{"formula": "MgBe₃S₂Se₂", "sg": "R3m, rhombohedral", "xc": "HSE06", "calculated smallest direct gap [eV]": 3.787, "hole mass (harmonic mean over directions) [m_e]": 0.567}
{"formula": "beta-AgMgSb", "xc": "r2SCAN", "density of states within about 0.2 eV of the Fermi level [states/eV per atom]": 0.103}
{"formula": "InHfSc₂C", "sg": "P4/mmm, tetragonal", "case": "+0.5% uniaxial strain along [110]", "xc": "r2SCAN", "remark": "without LO-TO splitting", "top optical phonon [cm-1]": 543}
{"formula": "cubic perovskite FeSrO₃", "case": "+3% uniaxial strain along [001]", "xc": "r2SCAN", "lowest optical phonon at the zone centre (negative if imaginary) [cm⁻¹]": 157.7}
{"formula": "NbSi₂C₃", "sg": "P3m1, trigonal", "xc": "PBEsol", "density of states within about 0.2 eV of the Fermi level [states/eV per atom]": 0.495, "Drude plasma energy (mean over directions) [eV]": 2.932, "Drude plasma energy (in the basal plane) [eV]": 3.028, "Drude plasma energy (along c) [eV]": 2.728, "resistivity times mean free path, ρλ (mean over directions) [10⁻¹⁶ Ω m²]": 14.77, "resistivity times mean free path, ρλ (in the basal plane) [10⁻¹⁶ Ω m²]": 14.07}
{"formula": "OsYNaH₆", "sg": "F-43m, cubic", "xc": "HSE06", "volume [Å³/atom]": 10}
{"formula": "TaKF₆", "sg": "P4₂/mcm, tetragonal", "xc": "evGW0@PBEsol", "calculated band gap [eV]": 11.8}
{"formula": "WAlYO₆", "sg": "P312, trigonal", "xc": "LDA", "remark": "doubtful: it includes the strain energy of another functional's geometry", "energy of formation [eV/atom]": -3.2}
{"formula": "AgCu₃Br₄Cl₄", "sg": "C2/m, monoclinic", "xc": "HSE06+D3(BJ)", "remark": "doubtful", "energy of mixing from AgBrCl and CuBrCl in the P2/m structure [meV/atom]": -8.952}
{"formula": "periclase (MgO)", "xc": "r2SCAN+D3(BJ)", "static permittivity": 9, "observed": "static permittivity 9.8 (bulk)"}
{"formula": "RhNiF₆", "sg": "R-3, rhombohedral", "case": "-2.4% biaxial strain in the (0001) plane", "xc": "PET-OMat-S (machine-learned potential)", "lowest optical phonon at the zone centre (negative if imaginary) [cm⁻¹]": 137.4}
{"formula": "Ni₆VTa", "sg": "Cmmm, orthorhombic", "xc": "HSE06", "energy of formation [eV/atom]": -0.2}
{"formula": "RbKS", "sg": "P42/mmc", "xc": "HSE06", "calculated smallest direct gap [eV]": 3.076}
{"formula": "PtCdMgO₄", "sg": "Imma, orthorhombic", "xc": "PBEsol", "bulk modulus [GPa]": 145}
{"formula": "SnGeO4", "sg": "I-4m2", "case": "+2% biaxial strain in the (001) plane", "xc": "SCAN+rVV10", "calculated band gap [eV]": 1.9}
{"formula": "Al₇NAs₆", "sg": "R3m, rhombohedral", "xc": "PBEsol", "volume [Å³/atom]": 21}
{"formula": "Au₅ZrP", "sg": "P4/mmm, tetragonal", "xc": "PBEsol", "volume [Å³/atom]": 18}
{"formula": "Pt₂Mn₃", "sg": "P4/mmm, tetragonal", "case": "on the lattice of Mn3Ni2", "xc": "OFR2", "net moment [μB/atom]": 1.8}
{"formula": "stannite SnHgCu₂Se₄", "case": "+1.5% uniaxial strain along [110]", "xc": "PBEsol", "volume [Å³/atom]": 24, "observed": "unstrained SnHgCu2Se4 (I-42m): volume 24.25 Å³/atom (diffraction)"}
{"formula": "HfPbO₃", "sg": "C2/m, monoclinic", "xc": "PBEsol", "energy of formation [eV/atom]": -2.5}
{"formula": "AgScBaTeSe₂", "sg": "Cmc2₁, orthorhombic", "xc": "HSE06", "remark": "doubtful: it includes the strain energy of another functional's geometry", "energy of mixing from BaScAgSe3 and BaScAgTe3 in the Cmcm structure [meV/atom]": 3.625}
{"formula": "RuCr₄", "sg": "I4/m, tetragonal", "case": "+1% biaxial strain in the (001) plane", "xc": "rVV10", "density of states within about 0.2 eV of the Fermi level [states/eV per atom]": 1.203}
{"formula": "InCuBe₂Te₄", "sg": "I-42m, tetragonal", "xc": "LDA", "remark": "doubtful", "static permittivity": 12}
{"formula": "Cu2RhAl3", "sg": "Cmmm", "xc": "PBEsol", "density of states within about 0.2 eV of the Fermi level [states/eV per atom]": 0.229, "shear modulus (Hill average) [GPa]": 70.05, "Young's modulus (Hill average) [GPa]": 183.1, "Poisson's ratio (Hill average)": 0.307, "longitudinal speed of sound in a polycrystal [km/s]": 6.157, "transverse speed of sound in a polycrystal [km/s]": 3.250}
{"formula": "Zn₂AgZr₃", "sg": "P4/mmm, tetragonal", "xc": "HSE06", "bulk modulus [GPa]": 110}
{"formula": "AuHf₂C", "sg": "R3m, rhombohedral", "xc": "r2SCAN", "resistivity times mean free path, ρλ (in the basal plane) [10⁻¹⁶ Ω m²]": 8.121, "resistivity times mean free path, ρλ (along c) [10⁻¹⁶ Ω m²]": 18.19}
{"formula": "L21 AlPd₂Zr", "xc": "r2SCAN", "volume [Å³/atom]": 17}
{"formula": "Al₂AgO₃Cl", "sg": "Cm, monoclinic", "xc": "PBEsol", "shear modulus (Hill average) [GPa]": 18.57, "Young's modulus (Hill average) [GPa]": 51.22, "Poisson's ratio (Hill average)": 0.379, "longitudinal speed of sound in a polycrystal [km/s]": 4.866, "transverse speed of sound in a polycrystal [km/s]": 2.146}
{"formula": "La₂SrTe₂F₄", "sg": "I4/mmm, tetragonal", "xc": "HSE06", "energy of formation [eV/atom]": -3.3}
{"formula": "NbNi2Mg", "sg": "P4/mmm", "xc": "PBEsol", "bulk modulus [GPa]": 107}
{"formula": "Mo₂TiNb₂", "sg": "I4/mmm, tetragonal", "xc": "r2SCAN", "density [g/cm³]": 8.455, "mean distance to the nearest neighbour [Å]": 2.773, "lattice constant a [Å]": 3.198, "lattice constant c [Å]": 16.34, "mean distance from the Ti site to its 8 nearest neighbours [Å]": 2.833}
{"formula": "ordered NaGaSe₀.₅Te₁.₅", "sg": "C2, monoclinic", "xc": "HSE06", "volume [Å³/atom]": 32}